Computed values

## Hg3(SO4)2(OH)2·H2O (C2/c, #15)
r2SCAN meta-GGA results
non-SOC r2SCAN band gap: 2.37 eV

## CaGa2As2O7 (R32, #155)
r2SCAN meta-GGA results
non-SOC r2SCAN band gap: 4.39 eV

## Li8N2Se (I4_1md, #109)
r2SCAN meta-GGA results
non-SOC r2SCAN band gap: 2.55 eV

## C10H10F6N2O4 (P2_1/c, #14)
r2SCAN meta-GGA results
non-SOC r2SCAN band gap: 4.80 eV

## C15H14N2OSe (P-1, #2)
r2SCAN meta-GGA results
non-SOC r2SCAN band gap: 1.96 eV

## Ba4PbBr10 (Immm, #71)
r2SCAN meta-GGA results
non-SOC r2SCAN band gap: 4.01 eV

## Rb2LiYCl6 (Fm-3m, #225)
r2SCAN meta-GGA results
non-SOC r2SCAN band gap: 5.47 eV

## C24H26N4 (P-1)
r2SCAN meta-GGA results
non-SOC r2SCAN band gap: 2.69 eV

## Ac4N2Te2Se (C2/m, #12)
r2SCAN meta-GGA results
non-SOC r2SCAN band gap: 1.19 eV

## K7O2IBr2 (I4/mmm, #139)
r2SCAN meta-GGA results
non-SOC r2SCAN band gap: 1.41 eV

## Be4H7Br (Pmn2_1, #31)
r2SCAN meta-GGA results
non-SOC r2SCAN band gap: 5.77 eV

## C10H14B2Cl4N2O4Pd (P-1)
r2SCAN meta-GGA results
non-SOC r2SCAN band gap: 1.98 eV

## HgGeSe (Pmn2_1, #31)
r2SCAN meta-GGA results
non-SOC r2SCAN band gap: 0.48 eV

## Cd5Te4Se (P3m1, #156)
r2SCAN meta-GGA results
non-SOC r2SCAN band gap: 0.82 eV
experiment: Cd5Te4Se (alloy, F-43m): band gap 1.43 eV (photoluminescence)

## In3GaF6 (Fm-3m, #225)
r2SCAN meta-GGA results
non-SOC r2SCAN band gap: 2.32 eV

## Na3NpO4(OH)2 (Fdd2)
r2SCAN meta-GGA results
non-SOC r2SCAN band gap: 1.72 eV

## Tl2Te3O7 (P-1, #2)
r2SCAN meta-GGA results
non-SOC r2SCAN band gap: 3.09 eV

## AlNbO4 (I4_1md, #109)
r2SCAN meta-GGA results
non-SOC r2SCAN band gap: 2.60 eV

## Ba3Al3P5 (R-3c, #167)
r2SCAN meta-GGA results
non-SOC r2SCAN band gap: 1.75 eV

## LiBa2NpO6 (C2/m, #12)
r2SCAN meta-GGA results
non-SOC r2SCAN band gap: 1.20 eV

## C15H13ClN2O3 (P-1, #2)
r2SCAN meta-GGA results
non-SOC r2SCAN band gap: 2.16 eV

## CsNaBr2 (P4/nmm, #129)
r2SCAN meta-GGA results
non-SOC r2SCAN band gap: 4.87 eV

## KLiLa2Br8 (P2/m)
r2SCAN meta-GGA results
non-SOC r2SCAN band gap: 3.93 eV

## CdAl2B28 (P1)
r2SCAN meta-GGA results
non-SOC r2SCAN band gap: 0.89 eV